Calculated properties

According to r²SCAN, tetragonal V₂MnB₂ (P4/mbm) has a B_0 of 297 GPa. At the r²SCAN level, cubic Sc₃Ni₉In₄ (Pm-3m) shows a B_0 of 138 GPa. At the r²SCAN level, LiGdO2 (C2/m) shows a largest atomic magnetic moment of 6.87 μB, a μ_0M of 0.00 T and a magnetic energy difference ΔE = E_other − E_FM (lowest-energy other order) of -4 meV per magnetic atom. According to r²SCAN+U, rhombohedral ZnFe₃O₆ (R3) (remark: the magnetic order is undecided) has a largest atomic magnetic moment of 3.91 μB, a μ_0M of 0.12 T and a magnetic energy difference ΔE = E_other − E_FM (lowest-energy other order) of -157 meV per magnetic atom. According to r²SCAN, tetragonal dicesium pentafluoroaluminate (Cs₂AlF₅) (P4/mmm) has a V/N of 17.4 A^3/atom. Measurements on Cs2AlF5 (Pmn21) find a volume of 19.29 Å³/atom (295 K, diffraction). According to r²SCAN, LuY2H4 (P-3m1) has a calculated energy band gap of 0.00 eV. At the HSE06 level, monoclinic CsK(ClO₄)₂ (Pm) shows a V/N of 18.2 A^3/atom. At the r²SCAN+rVV10 level, trigonal aluminium orthophosphate (AlPO₄) (P-3) shows a calculated energy band gap of 6.58 eV. When AlPO4 (phase not stated) is measured, the optical gap is 8.1 eV. At the r²SCAN+U+rVV10 level, monoclinic V₃SeBr₇ (Cm) shows a V/N of 26.0 A^3/atom. At the r²SCAN level, orthorhombic Mn₃Rh (C222₁) shows a formation energy of -0.24 eV atom⁻¹. According to r²SCAN+rVV10, rhombohedral AgScSe₂ (R3m) has a V/N of 23.4 A^3/atom. According to r²SCAN, cubic Rh₂PdSn (Fm-3m) has a net magnetic moment μ of 0.18 μB/atom. At the r²SCAN+rVV10 level, NaCdBr3 (R-3) shows a formation energy of -1.32 eV atom⁻¹. According to r²SCAN, monoclinic Na₄(CO₃)F₂ (C2) has a ρ_calc of 2.55 g/cm³, a formation energy with respect to competing phases of 45 meV per atom and an atomisation energy per atom of 4.48 eV atom⁻¹. At the r²SCAN level, CaRu2Si (R-3m) shows a net magnetic moment μ of 0.00 μB/atom. According to r²SCAN, MnP-type iron(III) phosphide (non-spin-polarized) has a V/N of 11.1 A^3/atom. As measured, FeP (Pnma) has a volume of 11.80 Å³/atom (diffraction).